First-principles data

When Rb2ClI (R-3m) is calculated with LDA, the lowest zone-center optical phonon frequency (negative if imaginary) is 70.65 cm-1.

We ran PBEsol on Li2Ag (P6/mmm) and found that its Debye temperature derived from elastic moduli is 248.7 K.

We ran PBEsol on Al3PAs2 (P3m1) and found that its volume per atom is 22.1 A^3/atom.

When orthorhombic HfGeO4 (Pmmn, no. 59) is calculated with PBEsol, the effective mass of electrons is 0.27 m0.

When zincblende SiGe is calculated with r2SCAN, the volume per atom is 21.4 A^3/atom.

We ran PBEsol on an atomically thin sheet of MnPTe3 (-3% in-plane biaxial strain) and found that its magnetization M is 0.33 μB per atom.

When MnCoNi6 (P4/mmm) is calculated with r2SCAN, the N(E) within ~0.2 eV of EF is 0.691 states/eV per atom, the spin polarisation near the Fermi level is -56.50 % and the largest atomic spin magnetic moment is 3.613 μ_B.

When tetragonal HfCo2Si2 (I4/mmm, no. 139) (biaxial ε∥ = -1.5%, (001) plane) is calculated with PBE, the computed band gap is 0.00 eV.

We ran PBE+U on monoclinic FeCrBaO4 (Cm, no. 8) and found that its largest atomic spin magnetic moment is 4.130 μ_B.

We ran LDA on orthorhombic Ta2Si2CGe3 (Cmm2, no. 35) (12 GPa) and found that its volume per atom is 14.2 A^3/atom.

When zinc-blende AlP (F-43m) is calculated with LDA (remark: doubtful: it includes the strain energy of another functional's geometry), the E − EWZ is -3.67 meV/atom.

When HfZr3Si3Ge (Pm) is calculated with MACE-MPA-0 (machine-learned potential), the bulk modulus B0 is 145 GPa.

We ran PBEsol on tetragonal Zn2MnS3 (I-4m2, no. 119) and found that its largest atomic spin magnetic moment is 3.748 μ_B.

We ran PET-OMat-S (machine-learned potential) on monoclinic FeMnLi2O4 (P2, no. 3) and found that its volume per atom is 9.5 A^3/atom.

When tetragonal rutile SnO2 (-1.5% uniaxial deformation along [001]) is calculated with PBE, the a is 4.859 Å, the unit-cell edge length c is 3.194 Å, the ρ is 6.638 g/cc, the mean NN distance is 2.080 Å, the shortest O–neighbor distance in the first coordination shell is 2.080 Å and the largest O–ligand distance in the first coordination shell is 2.103 Å. Measurements on unstrained SnO2 (rutile, P42/mnm) find a = 4.737, c = 3.186 Å (low temperature). Measurements on unstrained SnO2 (tetragonal, P42/mnm) find a density of 7 g/cm³.

When tetragonal SnPbAg2Se4 (I-4, no. 82) ([110]–[001] shear strain: +1.12%) is calculated with PBE, the mean NN distance is 2.667 Å, the shortest Se–neighbor distance in the first coordination shell is 2.594 Å and the largest Se–ligand distance in the first coordination shell is 2.982 Å.

We ran PBEsol on monoclinic Zn3MgO4 (Cm, no. 8) (-1% uniaxial deformation along [001]) and found that its largest Mg–ligand distance in the first coordination shell is 1.976 Å and its ⟨ε⊥⟩ is 0.362 %.

We ran PBEsol on tetragonal HfTeF2 (P4/mmm, no. 123) (biaxial ε∥ = -2%, (001) plane) and found that its strain energy Es is 15.70 meV/atom and its avg. in-plane stress (+ = tension) is -5.393 GPa.

When tetragonal MnAgSrAs2 (I-4m2, no. 119) is calculated with SevenNet-0 (machine-learned potential), the bulk modulus B0 is 56 GPa.

We ran PBE on monoclinic SnGe2Si3N8 (Pm, no. 6) and found that its shortest Sn–neighbor distance in the first coordination shell is 1.977 Å and its largest Sn–ligand distance in the first coordination shell is 2.026 Å.

When L12 Pd3Fe is calculated with r2SCAN, the magnetization M is 1.10 μB per atom. Experiment gives it a saturation moment per atom of 1.09 μB (experimental moment per formula unit).

We ran r2SCAN on monoclinic Sn8Cu5Au3 (Pm, no. 6) (+1% uniaxial deformation along [001]) and found that its N(E) within ~0.4 eV of EF is 0.306 states/eV per atom.

We ran PBE+D3(BJ) on trigonal ZrSe2 (P-3m1, no. 164) and found that its volume per atom is 24.3 A^3/atom.

When rhombohedral PbGeCSi (R3m, no. 160) (8 GPa) is calculated with PBEsol, the volume per atom is 16.5 A^3/atom.

We ran PBEsol on Ruddlesden–Popper Mn2Ca3O7 (Cmc2_1, no. 36) and found that its computed band gap is 0.59 eV. Experimentally, it has a band gap of 1.29 eV (polycrystal, 295 K, diffuse reflectance).

When orthorhombic ZnSiN2 (biaxial ε∥ = +2%, (010) plane) is calculated with PBE, the static k value is 10.5.

When tetragonal PbSiGe2 (P-4m2, no. 115) (-3% uniaxial deformation along [110]) is calculated with revTPSS, the N(E) within ~0.4 eV of EF is 0.156 states/eV per atom.

We ran SCAN on C15b Ni5Hf (remark: doubtful) and found that its magnetization M is 0.27 μB per atom.

When TiGeSi4N8 (Pm) is calculated with r2SCAN, the reciprocal of the direction-averaged inverse hole effective mass is 1.083 m0.

We ran SevenNet-l3i5 (machine-learned potential) on orthorhombic Al12NbTaTi2 (Pmmm, no. 47) (+1% uniaxial deformation along [100]) and found that its volume per atom is 16.0 A^3/atom.

We ran HSE06@PBE on trigonal AlGaSb2 (P3m1, no. 156) (20 GPa) and found that its computed band gap is 0.96 eV.

When rhombohedral ZrCdO3 (R3c, no. 161) is calculated with HSE06@PBE, the computed min. direct gap is 4.169 eV.